Within PBE, hexagonal NbReS4 [P-6m2, #187] (remark: doubtful: it includes the strain energy of another functional's geometry) is found to have an energy of formation of -0.70 eV per atom.

Within PET-OMat-S (machine-learned potential), rhombohedral BaSrO2 [R-3m, #166] (-3.6% biaxial strain in the (11-20) plane) is found to have a volume of 18.9 Å³ per atom.

Within r²SCAN+rVV10, rhombohedral Ga2AlB3N6 [R3, #146] is found to have a hole mass (harmonic mean over directions) of 1.139 m_e.

In2NAs [P3m1] was studied in PET-OMAD-S (machine-learned potential), where its volume equals 21.4 Å³ per atom.

Within PBE, W3MoS4Se4 [Pm] (+0.75% uniaxial strain along [010]) (remark: doubtful) is found to have a mean electron mass of 0.66 electron masses.

monoclinic YSc6AlN8 [Pm, #6] was studied in SevenNet-l3i5 (machine-learned potential), where its bulk modulus equals 190 GPa.

AgB3P3 [Pm] was studied in PBE, where its density of states within about 0.2 eV of the Fermi level equals 0.179 states/eV per atom.

Within LDA, FeBr3 [R-3] (+2.4% biaxial strain in the (0001) plane) is found to have a volume of 25.5 Å³ per atom.

Ir2NiCu3 [P-3m1] was studied in MACE-MPA-0 (machine-learned potential) (remark: without LO-TO splitting), where its top optical phonon equals 231 cm⁻¹.

Within r2SCAN, hexagonal InPbSi [P63/mmc, #194] is found to have a density of states within about 0.2 eV of the Fermi level of 0.420 states/eV per atom.

Within MS2, triclinic Sr2CrN3 [P-1, #2] (at 6 GPa) is found to have a mean electron mass of 1.06 electron masses.

trigonal MgZn3S4 [P3m1, #156] was studied in PBEsol, where its lattice constant a equals 3.832 Å, its lattice constant c equals 12.60 Å, its density equals 3.614 g/cm³, its mean distance to the nearest neighbour equals 2.334 Å, its shortest distance from S to its first shell of neighbours equals 2.318 Å and its longest distance from S to its first shell of neighbours equals 2.454 Å.

Within MACE-MPA-0 (machine-learned potential), tetragonal SrAl2HfO6 [P4/mmm, #123] is found to have a shear modulus (Hill average) of 107.4 GPa, a Young's modulus (Hill average) of 269.6 GPa, an elastic constant C11 of 298.9 GPa, an elastic constant C12 of 146.0 GPa, an elastic constant C13 of 104.0 GPa and an elastic constant C33 of 350.0 GPa.

GdGa3O6 [Cm] was studied in MACE-MPA-0+D3(BJ) (machine-learned potential), where its bulk modulus equals 128 GPa.

Within r²SCAN+D4, rhombohedral Sb2Te3 [R-3m, #166] is found to have a volume of 33.1 Å³ per atom. Experimentally, Sb2Te3 (R-3m) has a volume of 31.24 Å³/atom (diffraction).

Within LDA, hexagonal Os4HgPb [P-6m2, #187] is found to have a net moment of 0.00 μB per atom.

Within HSE06+D3(BJ), 15R-SiC is found to have a computed smallest direct gap of 4.312 eV. Experiment gives SiC (3C, F-43m) a smallest direct gap of 6.0 eV (298 K).

orthorhombic SrSc2TiO6 [Imm2, #44] was studied in PBEsol, where its lowest optical phonon at the zone centre (negative if imaginary) equals 104.0 cm⁻¹, its mean electronic relative permittivity equals 4.874 and its long-wavelength refractive index (mean over directions) equals 2.208.

cubic BiSi3 [Im-3m, #229] (+2% biaxial strain in the (001) plane) was studied in PBEsol (remark: doubtful), where its mean Fermi velocity equals 8.823 10⁵ m/s.

tetragonal FeZnO2 [P4mm, #99] was studied in r²SCAN+rVV10 (remark: doubtful: it relaxed to a cell whose proportions differ from the given one's by over 8%), where its volume equals 12.9 Å³ per atom.

Within PET-MAD-S 1.6 (machine-learned potential), zinc-blende TiC [F-43m] (remark: without LO-TO splitting) is found to have a top optical phonon of 581 cm⁻¹.

tetragonal SiTi [I-4m2, #119] was studied in WC, where its volume equals 15.6 Å³ per atom.

Within r2SCAN, orthorhombic SrSnO3 [Pnma, #62] (remark: doubtful) is found to have a hole mass (harmonic mean over directions) of 1.877 m_e.

Within PBE, rhombohedral KTiS2 [R-3m, #166] is found to have a volume of 21.2 Å³ per atom.

Within MACE-MPA-0 (machine-learned potential), PdNi3SiGe3 [Pm] (remark: without LO-TO splitting) is found to have a top optical phonon of 342 cm⁻¹.

Within PBE, cubic HfFeSe [F-43m, #216] (+2.4% uniaxial strain along [111]) is found to have a computed band gap of 0.00 eV.

Within PBE+D3, trigonal Se [P3121, #152] is found to have a lowest optical phonon at the zone centre (negative if imaginary) of 115.0 cm⁻¹.

Within PBEsol, hexagonal diamond Sn [P63/mmc] is found to have a density of states within about 0.2 eV of the Fermi level of 0.065 states/eV per atom.

orthorhombic SiSe2 [Ibam, #72] (-0.75% biaxial strain in the (001) plane) was studied in r²SCAN+rVV10, where its mean electron mass equals 0.62 electron masses.

WMoC [I-4m2] (-0.8% uniaxial strain along [110]) was studied in PBEsol, where its mean transverse strain equals 0.229 %.

Within PBE, rhombohedral CsKClI [R3m, #160] (+1.12% shear strain between [1-100] and [0001]) is found to have a lowest optical phonon at the zone centre (negative if imaginary) of 47.39 cm⁻¹, a mean electronic relative permittivity of 2.598 and a long-wavelength refractive index (mean over directions) of 1.612.

α-PbF2 [Pnma] was studied in rev-vdW-DF2, where its density equals 8.476 g/cm³, its mean distance to the nearest neighbour equals 2.465 Å, its lattice constant a equals 6.441 Å, its lattice constant b equals 3.888 Å, its lattice constant c equals 7.673 Å and its mean distance from the Pb site to its 2 nearest neighbours equals 2.466 Å. In the lab, it shows a density of 8240 kg/m³ (orthorhombic, 298 K) and a = 6.447, b = 3.902, c = 7.651 Å (cotunnite (alpha), powder, 300 K, Pnma setting, x-ray diffraction, on the paper's own axes).